Computed values

1. W4Ni (I4/m), -2% biaxial strain in the (001) plane: DFT-PBEsol N(E) within ~0.2 eV of E_F 0.810 states/eV per atom, E(ε) − E(0) 11.08 meV per atom, average in-plane stress (tensile positive) -5.723 GPa
2. Pd₃Pt₃Ge₈ (No. 10): MS-PBEl (remark: doubtful: it includes the strain energy of another functional's geometry) enthalpy of formation -0.4 eV/atom
3. Mn₅Ni (No. 189): DFT-PBEsol mean atomic volume 10 Å3/atom
4. RhAl3 (P63/mmc): DFT-PBEsol lowest zone-centre optic mode frequency (negative when imaginary) 86.82 cm⁻¹, reflectivity at 589 nm 45.22 %, refractive index at 589 nm 3.574, k at 589 nm 2.275, k at 193 nm 2.864
5. AgCuAl2S4 (I-42m), at 5 GPa: DFT-HSE06 mean atomic volume 19 Å3/atom
6. europium hydride chloride (EuHCl) (No. 129): DFT-PBEsol lattice parameter a 3.913 Å, lattice parameter c 6.792 Å, D_calc 6.018 g cm⁻³, mean nearest-neighbour distance 2.574 Å, shortest Eu nearest-neighbour distance 2.389 Å, longest Eu bond length in the first coordination shell 2.389 Å; vs lab value: a = 4.07 Å (powder, Guinier X-ray diffraction)
7. α-elemental boron (No. 166), -0.8% uniaxial strain along [11-20]: DFT-r2SCAN (remark: doubtful: two programs disagree under PBEsol) electron effective mass 0.63 mₑ; vs lab value: unstrained B (β-rhombohedral, R-3m): electron mass = 4.5 m_e
8. Ti₃Au (No. 221), on the lattice of Ti3Cu: MACE-MPA-0 (machine-learned potential) (remark: without LO-TO splitting) highest-frequency Γ mode without LO–TO splitting 262 cm⁻¹